cubic Ba2AuBi (space group Fm-3m, cubic) | r2SCAN+rVV10 | shear modulus: 17 GPa | Young's modulus: 45 GPa
Mg3HgTe4 (space group P-43m) | Boltzmann equation in r2SCAN | share of the lattice thermal conductivity that is tunnelling between modes at 300 K by the Boltzmann equation in r2SCAN: 3.41 % | ratio of the best direction's lattice thermal conductivity to the worst's at 300 K by the Boltzmann equation in r2SCAN: 1.00 | lattice thermal conductivity in its worst direction at 300 K by the Boltzmann equation in r2SCAN: 2.50 W/(m K) | mean width of the phonons, as a share of their frequency, at 300 K by the Boltzmann equation in r2SCAN: 1.81 % | mean lattice thermal conductivity in r2SCAN at 300 K: 2.5 W/(m K)
K2SiAs2 (space group Ibam), temperature: 50 | r²SCAN | lattice thermal conductivity in its best direction at 50 K by the Boltzmann equation in r2SCAN: 19.18 W/(m K) | mean lattice thermal conductivity with one isotope of each element at 50 K by the Boltzmann equation in r2SCAN: 12.18 W/(m K) | share of the heat-carrying phonons' scattering that is by four-phonon collisions at 50 K by the Boltzmann equation in r2SCAN: 1.5 % | free path beyond which half of the heat is carried at 50 K by the Boltzmann equation in r2SCAN: 302.4 nm | lattice thermal conductivity along a at 50 K by the Boltzmann equation in r2SCAN: 10.00 W/(m K) | lattice thermal conductivity along b at 50 K by the Boltzmann equation in r2SCAN: 6.99 W/(m K)
chalcopyrite silver aluminum ditelluride | B3LYP | volume: 32.4 Å³/atom [expt.: volume 29.31 Å³/atom (diffraction)]
tetragonal Sc4Ni3Al16 (space group P4/mmm, tetragonal) | r2SCAN, from the optical spectrum | plasma energy of the free electrons: 3.14 eV
BaSr2O3 (space group P-3m1) | PBE0 | theoretical least direct gap: 4.90 eV | density: 5.42 g/cm³ | energy above competing phases: 20 meV/atom
Sm3AlS6 (space group Cmc21) | r²SCAN | largest longitudinal piezoelectric stress coefficient: 0.08 C/m² | largest longitudinal piezoelectric strain coefficient: 1.5 pC/N | largest longitudinal piezoelectric voltage coefficient: 12.9 mV m/N | largest piezoelectric shear coefficient: 3.7 pC/N | hydrostatic piezoelectric coefficient: 1.3 pC/N | largest coupling of a longitudinal thickness vibration: 0.1 %
monoclinic LiNb10O18 (space group P21/c, monoclinic) | r²SCAN | density: 5.71 g/cm³ | energy above competing phases: 32 meV/atom | cohesive energy: 6.70 eV/atom | states at Fermi level: 0.23 per eV per atom
cubic Cd3ZnTe4 (space group P-43m, cubic) | HSE06 | theoretical band gap: 1.70 eV
monoclinic Cu2ZnSnTe3Se (space group Cm, monoclinic) | r²SCAN | formation energy: -0.31 eV/atom
spinel Cu2GeO4 (space group I41/amd) | r2SCAN+U | volume: 10.6 Å³/atom
CuBSeS (space group Cc) | r2SCANh | magnetic moment: 0.00 μB/atom
monoclinic Cu2ZnSnTe2S2 (space group C2, monoclinic) | r2SCAN+rVV10 | volume: 23.6 Å³/atom
monoclinic Cu2AlS3 (space group Cc, monoclinic) | r2SCAN+rVV10 | free path beyond which half of the heat is carried at 300 K by the Boltzmann equation in r2SCAN: 193.1 nm | share of the heat-carrying phonons' scattering that is by four-phonon collisions at 300 K by the Boltzmann equation in r2SCAN: 13.2 %
Hg4SeS3 (space group R3m), (11-20) surface | r²SCAN | ionization potential: 5.69 eV
tetragonal Y4AsSe3 (space group I4/mmm, tetragonal) | r²SCAN | spin polarisation of the current, negative for the minority spin: 0.00 % | lowest plasma frequency of any direction: 3.64 eV | highest plasma frequency of any direction: 5.59 eV | resistivity times mean free path: 15.8 10⁻¹⁶ Ω m² | resistivity times mean free path, along the best axis: 13.1 10⁻¹⁶ Ω m² | resistivity times mean free path, along the worst axis: 26.9 10⁻¹⁶ Ω m²
Ca2Al2O5 (space group Ima2) | Boltzmann equation in r2SCAN | share of the lattice thermal conductivity that is tunnelling between modes at 300 K by the Boltzmann equation in r2SCAN: 16.16 % | ratio of the best direction's lattice thermal conductivity to the worst's at 300 K by the Boltzmann equation in r2SCAN: 1.33 | lattice thermal conductivity in its worst direction at 300 K by the Boltzmann equation in r2SCAN: 4.70 W/(m K) | mean width of the phonons, as a share of their frequency, at 300 K by the Boltzmann equation in r2SCAN: 3.49 % | mean lattice thermal conductivity in r2SCAN at 300 K: 5.46 W/(m K)
PbCl2-type BaBrCl (space group Pnma) | a model fitted to full electron-phonon transport (PBEsol, on bands fitted to HSE06's, with spin-orbit coupling) | best power factor with holes, as a mean over directions, by a model fitted to full matrix elements: 0.9 μW/(cm K²)
Tb2CoGa8 (space group P4/mmm) | r²SCAN (remark: 4f moments left out) | magnetic moment: 0.00 μB/atom
La2Zn3Ge6 (space group Cmcm), gap: HSE06 | Meep, on r2SCAN | mask's difference in best focus between two pitches: 13.7 nm | contrast of the mask's dense lines: 92.1 %
tetragonal Mg2CdZnSe4 (space group I-42m, tetragonal) | r2SCAN's bands fitted to HSE06's (with spin-orbit coupling) | band gap of the bands used, in HSE06 with spin-orbit coupling: 2.60 eV
orthorhombic Zr2PtSi2 (space group Immm, orthorhombic) | r2SCAN+rVV10 | shear modulus: 107 GPa | Young's modulus: 267 GPa
monoclinic In2S5 (space group C2/m, monoclinic) | r2SCAN+rVV10 | density: 3.92 g/cm³ | energy above competing phases: 224 meV/atom | cohesive energy: 3.28 eV/atom
Ti(CO3)2 (space group P21/c), (102) surface | r²SCAN | surface energy: 0.70 J/m2
monoclinic Mg2Pt2Ga (space group C2/c, monoclinic), (101) surface plane | r²SCAN | work function: 4.29 eV
NH4Cu(HSeO3)2Cl (space group Pnma) | r2SCAN+U | formation energy: -0.84 eV/atom
BiCuP2S6 (space group R-3) | r2SCAN+rVV10 | shear modulus: 15 GPa | Young's modulus: 39 GPa
Ta2SbS10 (space group P21212) | DD-r2SCANH with spin-orbit coupling | excess of the least direct gap over the band gap by DD-r2SCANH: 0.07 eV
Sm2Ti2O7 (space group Fd-3m) | r²SCAN | density: 6.31 g/cm³ | energy above competing phases: 28 meV/atom
TeSe (space group P1) | r2SCAN+rVV10 | formation energy: -0.01 eV/atom
monoclinic CuGeSiP3 (space group Cm, monoclinic) | r2SCAN+rVV10 | magnetic moment: 0.00 μB/atom
triclinic Ag3ZnIn (space group P-1, triclinic) | r²SCAN | mean ε2 of the transitions between bands from 800 to 2500 nm: 47.6 | mean absorption of a small sphere in water from 700 to 1350 nm: 2.6 μm² per μm³ | mean absorption of a small sphere in water from 400 to 700 nm: 12.7 μm² per μm³